DFT results

PdGeSe₄ (No. 10) ((100) plane strained biaxially by +1%) was studied in DFT (LDA), where its theoretical band gap equals 0.00 eV.

Within rVV10, C₁₄H₁₀N₄Se₄ (No. 2) is found to have a volume of 11.3 Å³ per atom.

Within MACE-MPA-0 (machine-learned potential), AlGaMgO₄ (No. 160) is found to have a formation energy of -2.51 eV per atom.

GaAl3As2P2 (Pm) (-1.5% uniaxial strain along [010]) was studied in GFN1-xTB (tight binding), where its volume equals 21.6 Å³ per atom.

InSnBi (No. 62) ((010) plane strained biaxially by +1%) was studied in OFR2, where its theoretical band gap equals 0.00 eV.

Within HSE06+D3(BJ), NbS₂ (No. 166) (uniaxial strain ∥ [112̄0]: -3%) is found to have a theoretical band gap of 0.00 eV. As measured, unstrained NbS2 (P63/mmc) has a band gap of 0 eV (a metal, no gap).

ilmenite-type ZnTiO3 (R-3) (+2% biaxial strain in the (0001) plane) was studied in PBEsol+DMFT, where its largest lasting moment of a d shell in the paramagnet equals 0.000 μB and its largest instantaneous moment of a d shell equals 1.165 μB.

Within DFT-PBEsol, ordered Ba₀.₇₅Sr₀.₂₅NiO₂ (No. 44) (ε = +1% along [001], all other strain components zero) (remark: doubtful: the gap is so narrow that the bands may be inverted) is found to have a mean electron effective mass of 1.90 electron masses.